We ran DFT (r2SCAN) on SrCaSb in I4/mmm (at 4 GPa) (remark: without LO-TO splitting) and found that its top optical phonon is 233 cm⁻¹.
When AgMg2GaSe4 in I-42m is calculated with PET-OMAD-S (machine-learned potential) (remark: without LO-TO splitting), the top optical phonon is 279 cm⁻¹.
We ran DFT-PBEsol on tin germanide (SnGe3) in Cmcm, orthorhombic (remark: without LO-TO splitting) and found that its top optical phonon is 262 cm⁻¹.
We ran DFT (LDA) on rock-salt ScS in Fm-3m (+1.2% uniaxial strain along [110]) (remark: without LO-TO splitting) and found that its top optical phonon is 342 cm⁻¹.
We ran DFT (r2SCAN) on Cu3Au-type Mn3Pt (remark: doubtful: the cells may differ in a second way, such as a distortion that only some of them made, so their differences needn't come from the stated change; without LO-TO splitting) and found that its top optical phonon is 271 cm⁻¹.
When Na2SrGeBr6 in R3 (on the lattice of Na2SrSnBr6) is calculated with PET-OMAD-S (machine-learned potential) (remark: without LO-TO splitting), the top optical phonon is 156 cm⁻¹.
When tungsten fluoride (WF5) in C2/c, monoclinic ((001) biaxial strain, ε_∥ = +2.4%, ε_⊥ = 0) is calculated with r2SCAN+rVV10 (remark: without LO-TO splitting), the top optical phonon is 727 cm⁻¹. In the lab, unstrained WF5 (C2/m) shows a highest zone-centre phonon of 751 cm⁻¹ (powder, 295 K, ATR infrared spectroscopy).
We ran DFT (r2SCAN) on Ge2SSe3 in C2 (remark: without LO-TO splitting) and found that its top optical phonon is 365 cm⁻¹.
We ran hybrid DFT (HSE06) on lanthanum gold oxide (LaAuO2) in R-3m, rhombohedral (remark: without LO-TO splitting) and found that its top optical phonon is 641 cm⁻¹.
When CoSF in P3m1 is calculated with r2SCAN+rVV10 (remark: without LO-TO splitting), the top optical phonon is 478 cm⁻¹.
When CsAgPo in P4/nmm, tetragonal (+2% (001) biaxial strain) is calculated with PET-MAD-S 1.6 (machine-learned potential) (remark: without LO-TO splitting), the top optical phonon is 84 cm⁻¹.
When KGeO6I in P312, trigonal (+2.4% [1-100] uniaxial strain, lateral dimensions fixed) is calculated with r2SCAN+D3(BJ) (remark: without LO-TO splitting), the top optical phonon is 714 cm⁻¹.
When ScSi2NbO8 in I-4m2, tetragonal is calculated with PET-OMat-S (machine-learned potential) (remark: without LO-TO splitting), the top optical phonon is 998 cm⁻¹.
We ran PET-OMat-S (machine-learned potential) on cadmium mercury zinc sulfide (CdHg3ZnS5) in R3m, rhombohedral (remark: without LO-TO splitting) and found that its top optical phonon is 299 cm⁻¹.
We ran Stillinger-Weber (force field) on Hg4SSeTe2 in I-42m, tetragonal (ε_[110] = +1.2%, uniaxial) (remark: without LO-TO splitting) and found that its top optical phonon is 323 cm⁻¹.
We ran hybrid DFT (HSE06) on ZnScSe2 in R-3m (remark: without LO-TO splitting) and found that its top optical phonon is 285 cm⁻¹.